First-principles data

ordered Ba₀.₅Sr₀.₅NbO₃ (Fm-3m, no. 225) by MACE-MPA-0 (machine-learned potential) => frequency of the lowest Γ-point optical mode (negative values denote imaginary frequencies) -51.09 cm-1
Nb2CN (R-3m) by r²SCAN => frequency of the lowest Γ-point optical mode (negative values denote imaginary frequencies) 164.8 cm-1
β-GaSe (P63/mmc), at 1.5 GPa by PET-OMAD-S+D3(BJ) (machine-learned potential) => frequency of the lowest Γ-point optical mode (negative values denote imaginary frequencies) 27.76 cm-1
trirutile Ta₂MgO₆, at 4 GPa by GGA-PBEsol => frequency of the lowest Γ-point optical mode (negative values denote imaginary frequencies) 40.82 cm-1, mean high-frequency relative permittivity 5.175, polarization-averaged long-wavelength refractive index 2.275, birefringence Δn (ne − no) 0.106 [observed: Ta2MgO6 (P42/mnm) at ambient pressure: refractive index = 2.07 (in the basal plane, direct focusing in a polarizing microscope)]
V₃Al₃P₈ (R3, no. 146) by PET-OMat-S (machine-learned potential) => frequency of the lowest Γ-point optical mode (negative values denote imaginary frequencies) 64.37 cm-1
Hf2Ti5N7 (Immm) by PET-OMAD-S (machine-learned potential) => frequency of the lowest Γ-point optical mode (negative values denote imaginary frequencies) 103.6 cm-1
ordered Si₀.₅Ge₀.₅ (Pmma, no. 51), +2.4% biaxial strain in the (100) plane, other dimensions held by GFN1-xTB (tight binding) => frequency of the lowest Γ-point optical mode (negative values denote imaginary frequencies) 90.82 cm-1
otavite (CdCO₃) (R-3c, no. 167), +3% biaxial strain in the (0001) plane by GGA-PBEsol => frequency of the lowest Γ-point optical mode (negative values denote imaginary frequencies) 95.20 cm-1, mean high-frequency relative permittivity 3.449, polarization-averaged long-wavelength refractive index 1.857, birefringence Δn (ne − no) -0.293 [observed: unstrained CdCO3 (R-3c): refractive index = 1.83 (at 589 nm, in the basal plane, tabulated mineral optical data)]
Pd2Si (P-62m) by GGA-PBEsol => frequency of the lowest Γ-point optical mode (negative values denote imaginary frequencies) 49.20 cm-1
In₂BAs₃ (Imm2, no. 44) by PET-OMat-S (machine-learned potential) => frequency of the lowest Γ-point optical mode (negative values denote imaginary frequencies) 51.01 cm-1
HfSi3C2Ge2 (Cm) by MACE-MPA-0 (machine-learned potential) => frequency of the lowest Γ-point optical mode (negative values denote imaginary frequencies) 65.55 cm-1
graphite (C) (P6₃/mmc, no. 194), -1% biaxial strain in the (0001) plane by r²SCAN+rVV10 => frequency of the lowest Γ-point optical mode (negative values denote imaginary frequencies) 46.62 cm-1
ordered Hf₀.₁₂₅Ti₀.₈₇₅Si (Pm, no. 6) by PET-MAD-S 1.6 (machine-learned potential) => frequency of the lowest Γ-point optical mode (negative values denote imaginary frequencies) 89.99 cm-1
NbScH₂ (Pmmm, no. 47), +2.4% uniaxial strain along [100], other dimensions held by MACE-MPA-0 (machine-learned potential) => frequency of the lowest Γ-point optical mode (negative values denote imaginary frequencies) 115.7 cm-1
Na₃OI (Pm-3m, no. 221), +1.2% biaxial strain in the (001) plane by GGA-PBE => frequency of the lowest Γ-point optical mode (negative values denote imaginary frequencies) 91.31 cm-1, mean high-frequency relative permittivity 3.668, polarization-averaged long-wavelength refractive index 1.915
FeAlBi₂O₆ (R3, no. 146) by MACE-MPA-0 (machine-learned potential) (remark: not the ground state) => frequency of the lowest Γ-point optical mode (negative values denote imaginary frequencies) 76.99 cm-1
hexagonal close-packed Re, +1.5% biaxial strain in the (0001) plane by GGA-PBEsol => frequency of the lowest Γ-point optical mode (negative values denote imaginary frequencies) 92.36 cm-1
GeSe, 2D sheet, -2% biaxial strain in its plane by LDA => frequency of the lowest Γ-point optical mode (negative values denote imaginary frequencies) 76.12 cm-1
VS₂ (P-3m1, no. 164) by LDA => frequency of the lowest Γ-point optical mode (negative values denote imaginary frequencies) 267.7 cm-1
BiCuO₂ (P4mm, no. 99) by MACE-MPA-0 (machine-learned potential) => frequency of the lowest Γ-point optical mode (negative values denote imaginary frequencies) 110.8 cm-1
cubic BiK₃ by SCAN => frequency of the lowest Γ-point optical mode (negative values denote imaginary frequencies) 56.73 cm-1
ZnNiSe₂ (R-3m, no. 166) by GGA-PBE => frequency of the lowest Γ-point optical mode (negative values denote imaginary frequencies) 62.97 cm-1
BiInLi₂S₄ (C2/m, no. 12) by PET-MAD-S 1.6+D3(BJ) (machine-learned potential) => frequency of the lowest Γ-point optical mode (negative values denote imaginary frequencies) 69.31 cm-1
cubic PbCsF₃ (Pm-3m, no. 221), +2% biaxial strain in the (001) plane by LDA => frequency of the lowest Γ-point optical mode (negative values denote imaginary frequencies) -79.00 cm-1
AlGa₂YN₄ (Pm, no. 6) by PET-OMAD-S+D3(BJ) (machine-learned potential) => frequency of the lowest Γ-point optical mode (negative values denote imaginary frequencies) 106.1 cm-1
lonsdaleite Ge by GGA-PBEsol => frequency of the lowest Γ-point optical mode (negative values denote imaginary frequencies) 49.05 cm-1
ordered In₀.₄Ga₀.₄Al₀.₂N (Imm2, no. 44) by MACE-MPA-0 (machine-learned potential) => frequency of the lowest Γ-point optical mode (negative values denote imaginary frequencies) 86.05 cm-1
CuFeSr₂O₆ (Fm-3m, no. 225) by PET-OMat-S (machine-learned potential) => frequency of the lowest Γ-point optical mode (negative values denote imaginary frequencies) -63.53 cm-1
Sn₂Pb₃Se₂Te₃ (I4mm, no. 107) by GGA-PBE => frequency of the lowest Γ-point optical mode (negative values denote imaginary frequencies) -73.23 cm-1
ordered Ta₀.₇₅Nb₀.₂₅S₂, 2D sheet, +3% biaxial strain in its plane by PET-MAD-S 1.6 (machine-learned potential) => frequency of the lowest Γ-point optical mode (negative values denote imaginary frequencies) 78.40 cm-1
α-Hf by PET-OMat-S (machine-learned potential) => frequency of the lowest Γ-point optical mode (negative values denote imaginary frequencies) 73.18 cm-1
rock-salt VC (Fm-3m, no. 225), +1% biaxial strain in the (001) plane by GFN1-xTB (tight binding) => frequency of the lowest Γ-point optical mode (negative values denote imaginary frequencies) 399.4 cm-1